{"compound": "SnH4", "space_group": "No. 217", "method": "LDA", "calculated E_gap [eV]": 5.5}
{"compound": "AgIn2AsS2", "space_group": "No. 119", "method": "optB88-vdW", "calculated E_gap [eV]": 0.0}
{"compound": "perovskite KZnF3", "method": "HSE06", "calculated E_gap [eV]": 6.3}
{"compound": "NbSnPtSe6", "space_group": "R3", "system": "on the lattice of NbSnPtS6", "method": "HISS+SOC", "calculated E_gap [eV]": 0.0}
{"compound": "Li2CuSbS4", "space_group": "No. 7", "system": "+2% biaxial strain parallel to (001)", "method": "HSE06", "calculated E_gap [eV]": 2.0}
{"compound": "Pb5Se2I6", "space_group": "C2/m", "method": "rev-vdW-DF2", "calculated E_gap [eV]": 1.5}
{"compound": "Ru4NiRh3Co6", "space_group": "No. 6", "method": "HSE06", "calculated E_gap [eV]": 0.0}
{"compound": "Ag2InBi3", "space_group": "No. 38", "method": "SOGGA", "calculated E_gap [eV]": 0.0}
{"compound": "Ti4GaSn", "space_group": "No. 187", "method": "SCAN", "calculated E_gap [eV]": 0.0}
{"compound": "Ca2GeO4", "space_group": "No. 139", "system": "at 16 gigapascals", "method": "HSE06", "calculated E_gap [eV]": 6.1}
{"compound": "GaAl7P2As6", "space_group": "Pm", "method": "HSE06", "calculated E_gap [eV]": 2.1}
{"compound": "hcp Ru", "experiment": "band gap 0 eV (a metal, no gap)", "method": "PBEsol+DMFT", "calculated E_gap [eV]": 0.0}
{"compound": "GeSb4S7", "space_group": "P-3m1", "system": "-0.75% biaxial strain in the (0001) plane", "method": "LDA", "calculated E_gap [eV]": 0.4}
{"compound": "FeIrPtGa", "space_group": "No. 216", "system": "in the unit cell of FeIrNiGa", "method": "TM", "calculated E_gap [eV]": 0.0}
{"compound": "IBrCl2", "space_group": "No. 2", "method": "vdW-DF-C09", "calculated E_gap [eV]": 0.9}
{"compound": "Al8Pb", "space_group": "I4/mmm", "method": "SCAN+rVV10", "calculated E_gap [eV]": 0.0}
{"compound": "CuBi3O6", "space_group": "No. 10", "method": "r2SCAN", "calculated E_gap [eV]": 0.7}
{"compound": "LaCu2AsP", "space_group": "Cmcm", "method": "AM05", "calculated E_gap [eV]": 0.0}
{"compound": "ordered CaCuP0.5As0.5", "space_group": "No. 187", "method": "rSCAN", "remark": "doubtful: the gap is so narrow that the bands may be crossed or inverted", "calculated E_gap [eV]": 0.0}
{"compound": "Zr6InSi", "space_group": "No. 187", "method": "HSE06", "calculated E_gap [eV]": 0.0}
{"compound": "ordered ScAl0.5In0.5S3", "space_group": "No. 8", "system": "in the unit cell of Sc2AlInSe6", "method": "MS1", "calculated E_gap [eV]": 1.5}
{"compound": "Al3AsS3", "space_group": "No. 8", "method": "GW (G₀W₀@r2SCAN)", "calculated E_gap [eV]": 2.8}
{"compound": "LaNiRhSn2", "space_group": "P4/nmm", "method": "MS1", "calculated E_gap [eV]": 0.0}
{"compound": "Ag8Cu", "space_group": "No. 12", "system": "+3% biaxial strain parallel to (100)", "method": "PBEsol", "calculated E_gap [eV]": 0.0}
{"compound": "Lu5Se4S", "space_group": "I4/mmm", "system": "-3% biaxial strain in the (001) plane", "method": "HSE06", "calculated E_gap [eV]": 0.0}
{"compound": "ordered Ba0.5Sr0.5O", "space_group": "No. 187", "system": "under uniaxial strain of +2% in the [11-20] direction", "method": "PBEsol", "calculated E_gap [eV]": 2.7}
{"compound": "Ba2InTe4", "space_group": "P21/m", "system": "+2% biaxial strain in the (001) plane", "method": "PBEsol", "calculated E_gap [eV]": 0.0}
{"compound": "CaCdPH", "space_group": "No. 186", "system": "+1% biaxial strain parallel to (0001)", "method": "DD-RSH-CAM", "calculated E_gap [eV]": 2.0}
{"compound": "Ba5SrLa2Cd8", "space_group": "I4/mmm", "method": "HSE12", "calculated E_gap [eV]": 0.0}
{"compound": "TiSOCl6", "space_group": "No. 2", "method": "HSEsol", "calculated E_gap [eV]": 3.6}
{"compound": "Cd5ZnSSe5", "space_group": "P3m1", "method": "GW (G₀W₀@r2SCAN)", "calculated E_gap [eV]": 1.6}
{"compound": "ordered Cd0.2Hg0.8S0.2Te0.8", "space_group": "No. 44", "system": "in the unit cell of MgHg4STe4", "method": "HSE06", "calculated E_gap [eV]": 0.2}